Simulation summary

Compound; Space group; System; Method; Remark; Result; experiment
monoclinic Ga4InN6Y; Cm; -; PET-OMAD-S (machine-learned potential); -; lowest zone-centre optic mode frequency (negative when imaginary) 83.17 1/cm; -
orthorhombic N5TiZr4; Immm; -; DFT-PBEsol; -; volume per atom 11.4 Å³/atom; -
cubic Ge3Nb; Pm-3n; -; DFT-PBE; -; DOS within ~0.2 eV of E_F 1.108 states/eV per atom; -
rock-salt ZnS; Fm-3m; -; PBE+D3(BJ); -; volume per atom 16.0 Å³/atom; ZnS (P63mc): volume 19.81 Å³/atom (diffraction)
monoclinic GeMg2O6Sn; Cc; +1.5% equibiaxial strain in (100), other strain components zero; DFT-PBE; -; "strain energy 2.649 meV atom⁻¹; direction-averaged in-plane stress σ_ip (positive for tension) 2.411 GPa"; -
monoclinic Se7TeW4; Cm; -2.4% isotropic strain within the (100) plane; PBE+D3(BJ); -; computed direct band gap 0.991 eV; -
GaAlNSb; Pmm2; -; revPBE; -; "D(E_F) 0.308 states/eV per atom; average v_F 7.635 10⁵ m/s"; -
monoclinic BiGeSbTe4; P2/m; +3% isotropic strain within the (100) plane; DFT-PBE; -; longest Te bond length in the first coordination shell 3.463 Å; -
cubic Na3Se4Ta; I-43m; -; PET-OMat-S (machine-learned potential); -; volume per atom 26.8 Å³/atom; -
cubic CeOSe; F-43m; -; DFT-PBEsol; -; "theoretical density 6.461 g/cm3; mean nearest-neighbor separation 2.697 Å; lattice constant a 6.229 Å; average distance from the Se site to its 4 nearest neighbors 2.697 Å"; -
orthorhombic AgSTeY; Pmm2; +1% isotropic strain within the (001) plane; PET-OMat-S+D3(BJ) (machine-learned potential); -; volume per atom 24.8 Å³/atom; -
hexagonal CInTiZr; P-6m2; -; DFT-PBEsol; -; E_f -0.75 eV per atom; -
rhombohedral BiLiO6SnTi; R3; -; DFT-r2SCAN; -; "lattice constant a 5.470 Å; c lattice constant 27.67 Å; theoretical density 6.649 g/cm3; mean nearest-neighbor separation 2.019 Å; min. Li–1NN distance 2.137 Å; longest Li bond length in the first coordination shell 2.284 Å"; -
hexagonal CoIn3Lu2; P6_3/mmc; uniaxially strained by +2.4% along [0001]; MACE-MPA-0 (machine-learned potential); -; "strain energy 4.796 meV atom⁻¹; σ (uniaxial, tension positive) 2.955 GPa"; -
rhombohedral GeSb2Se4; R-3m; +2.25% shear deformation between [11-20] and [0001]; DFT-PBEsol; -; computed VBM–CBM gap 0.00 eV; -
trigonal ReSSe; P3m1; -; PBE+D3(BJ); -; bulk modulus K 49 GPa; -
hexagonal Li2NaTe3; P-62m; -; DFT (LDA); -; volume per atom 26.3 Å³/atom; -
trigonal AlAs6Ga5; P3m1; -1.2% isotropic strain within the (0001) plane; DFT-PBEsol; -; "lattice constant a 3.959 Å; c lattice constant 19.72 Å; theoretical density 5.120 g/cm3; mean nearest-neighbor separation 2.434 Å; min. As–1NN distance 2.433 Å; longest As bond length in the first coordination shell 2.457 Å"; -
AsGa; -; -; GW (G0W0 from PBE); -; computed VBM–CBM gap 1.31 eV; band gap 1.4 eV (300 K)
delta-GaSe; P63mc; +2.4% biaxial strain in the (0001) plane; r2SCAN+D3(BJ)-ATM; doubtful; "average high-frequency dielectric constant 6.888; isotropically averaged refractive index n(λ → ∞) 2.625"; unstrained GaSe (phase not stated): electronic permittivity 7 (single crystal, optical dielectric constant), refractive index 2.94 (at 589 nm)
BiPSe4; Cmcm; -; SCAN; doubtful: it includes the strain energy of another functional's geometry; E_f -0.07 eV per atom; -
hexagonal Al5Nb; P6_322; -; PET-MAD-S 1.6 (machine-learned potential); -; lowest zone-centre optic mode frequency (negative when imaginary) 123.2 1/cm; -
monoclinic Ag11CuSn4; Pm; -; DFT-PBE; -; "lattice constant a 5.218 Å; unit-cell parameter b 4.795 Å; c lattice constant 12.18 Å; theoretical density 9.403 g/cm3; mean nearest-neighbor separation 2.939 Å; conventional unit cell angle β 90.17 deg"; -
monoclinic LuN8O6Si6Y3; Cm; -; MACE-MPA-0 (machine-learned potential); without LO-TO splitting; ω_max(Γ) 1070 1/cm; -
trigonal SSe3Te2Zn6; P3m1; -; Stillinger-Weber (force field); -; single-crystal elastic constant C44 27.64 GPa; -
B2 PdZn; Pm-3m; -; DFT-PBEsol; without LO-TO splitting; ω_max(Γ) 202 1/cm; -
tetragonal Au2CuIn; P4/mmm; +3% equibiaxial strain in (001), other strain components zero; PET-MAD-S 1.6 (machine-learned potential); -; "strain energy 18.44 meV atom⁻¹; direction-averaged in-plane stress σ_ip (positive for tension) 5.405 GPa"; -
Sb2Se3; -; sheet, on the lattice of Sb2S3; PBE0@PBE; -; computed direct band gap 2.002 eV; -
trigonal S3SeSnW; P3m1; -; PBE+D3(BJ); without LO-TO splitting; ω_max(Γ) 388 1/cm; -
tetragonal Al2TiW; P4/mmm; -; PET-OMat-S (machine-learned potential); -; volume per atom 15.8 Å³/atom; -
MgCdS2; R3m; +1.5% biaxial strain in the (10-10) plane; DFT-PBEsol; -; computed direct band gap 1.709 eV; -
trigonal HfPtS2Se2; P3m1; -; PBE+D3(BJ); doubtful: the gap is so narrow that the bands may be inverted; reciprocal of the direction-averaged inverse hole effective mass 0.907 m_e; -